First-principles data

When triclinic Al₂FeTe₆Zn (P1) is calculated with r2SCAN+rVV10, the formation energy from the elements is -0.32 eV/atom.
We ran r2SCAN+rVV10 on monoclinic O₆Sb₂TiZn (P2/c) and found that its total magnetic moment per atom is 0.00 Bohr magnetons per atom.
We ran r2SCAN+rVV10 on Mg2Si (Fm-3m) and found that its G-modulus is 52 GPa and its E-modulus is 120 GPa. Experiment gives it a shear modulus of 47.6 GPa (Voigt average from measured stiffnesses) and a Young's modulus of 120 GPa (antifluorite).
We ran r2SCAN on tetragonal CoTh (I4₁/amd) (remark: not an altermagnet) and found that its current spin polarization P (maximized over direction) is 0.00 %, its largest altermagnetic splitting between spin-up and spin-down bands is 0.00 eV and its average altermagnetic spin splitting is 0.000 eV.
When HfSn3O5 (C2/m) is calculated with r2SCAN+rVV10, the formation energy from the elements is -2.15 eV/atom.
We ran r2SCAN+U on tetragonal Au₅O₄V (I4̄) and found that its density is 11.22 g cm⁻³ and its energy above the convex hull of competing phases is 231 meV atom⁻¹.
When HfN (P63/mmc) is calculated with r2SCAN, the V/N is 11.6 Å³ per atom. In the lab, HfN (Fm-3m) shows a volume of 11.53 Å³/atom (diffraction).
We ran r2SCAN+DMFT at 600 K on cubic O₆ScTi₃ (Ia3̄) (double counting: following, bands: r2scan, kelvin: 600) and found that its magnetic-ion character at the poorer band edge in DMFT, set to 0 if gapless or if a wide band determines the gap is 88 %.